First-principles data

| crystal | symmetry | case | theory | remark | calculated electronic band gap [eV] | measured |
|---|---|---|---|---|---|---|
| monoclinic Ba2BiTaO6 | - | +1.5% uniaxial strain along [001] | evGW0@PBEsol | - | 3.51 | Ba2BiTaO6 (R-3): band gap 3.2 eV (film, 40 nm, optical absorption) |
| cubic CoTa | Pm-3m | - | r²SCAN+SOC | not the ground state | 0.00 | - |